1. Zr3SiO8 in Amm2: MACE-MPA-0+D3(BJ) (machine-learned potential) volume 11.0 Å³/atom
2. Al2Nb3Ti3C4 in P-3m1, (0001) in-plane biaxial strain of +2%: GGA-PBEsol volume 13.1 Å³/atom
3. WHfO4 in P21: r²SCAN volume 10.9 Å³/atom
4. Bi4O3S3 in P2/m: GGA-PBEsol volume 20.2 Å³/atom
5. Br2Cl3F3 in Cm, (001) in-plane biaxial strain of +1.5%: LDA (remark: doubtful: it relaxed to a cell whose proportions differ from the given one's by over 8%) volume 20.0 Å³/atom
6. Ag4SeTe in Pc, under 1 GPa pressure: r²SCAN volume 21.4 Å³/atom
7. SnSi3 in R3m: GFN1-xTB (tight binding) volume 24.1 Å³/atom
8. PbFCl-type BaFI: GGA-PBEsol volume 27.7 Å³/atom; vs measured: volume 28.74 Å³/atom (diffraction)